Simulation summary

When a (110) film of CoAl (about 8 Å thick, with Ru for the outermost Al) is calculated with GGA-PBEsol, the work function is 5.3 eV.

We ran GGA-PBE on a substitutional Se impurity at the N site (SeN) in cubic Ga4 N1 P3 [P-43m, No. 215] (1 out of 4) and found that its lattice constant a is 5.348 Å, its mean distance from the doped site to its 4 nearest neighbours is 2.604 Å and its change in volume per atom is 4.676 %.

When a neutral interstitial H atom (H_i) in C11b Hf2Cu (-0.8% biaxial (001) strain, 27-atom supercell, Cu-rich conditions) is calculated with rev-vdW-DF2 (remark: doubtful: it includes the strain energy of another functional's geometry), the formation energy is -0.3 eV.

When a substitutional Al impurity at the Si site (AlSi) in E-phase TiNiSi (1 out of 8) is calculated with GGA-PBEsol, the substitution energy is 1.6 eV.

When a substitutional Sb impurity at the Se site (SbSe) (site 1 of 2) in trigonal Ga4 S1 Se2 Te1 [P3m1, No. 156] (1 out of 8) is calculated with PBE+D3(BJ) (remark: doubtful), the net spin moment of the cell is 0.093 μB and the largest spin moment on one atom is 0.019 μB.

When a substitutional Sb impurity at the Se site (SbSe) in trigonal Cd1 Hg1 S1 Se1 [P3m1, No. 156] (1 out of 9) is calculated with DFT-LDA (remark: doubtful: the moment doesn't fit the electron count, so bands are partly filled on this k-mesh), the net spin moment of the cell is 0.502 μB and the largest spin moment on one atom is 0.204 μB.

When the neutral P vacancy (VP) (next to 6 Ag and 3 Ca) in hexagonal Ag1 Ca1 P1 [P-62m, No. 189] (27-atom supercell) is calculated with GGA-PBE, the mean outward shift of the defect site's first shell of neighbours is -0.066 Å and the largest shift of a host atom is 0.096 Å.

Experimentally, AgBiS2 (alloy, Fm-3m) has a band gap of 0.79 eV (photothermal deflection spectroscopy). When rhombohedral silver bismuth sulfide [R-3m, No. 166] is calculated with HSE, the calculated band gap is 1.0 eV.

When cubic As1 In4 Sb3 [P-43m, No. 215] is calculated with DFT-LDA (remark: doubtful: it includes the strain energy of another functional's geometry), the formation energy is -0.1 eV per atom.

When the (010) surface of monoclinic S2 Se1 Ti3 [Cm, No. 8] (film 9.8 angstroms in thickness) is calculated with PET-MAD-S 1.6 (machine-learned potential), the surface energy is 1.5 J/m².

We ran GGA-PBE on the (11-20) surface of rhombohedral Mg2 S1 Se1 [R3m, No. 160] (film 8.3 angstroms in thickness) and found that its ionization energy is 6.3 eV.

When monoclinic O7 Sc1 Si2 Y1 [C2, No. 5] is calculated with r2SCANh, the calculated widest gap near the Fermi level is 6.305 eV and the calculated gap between filled and empty levels is 6.305 eV.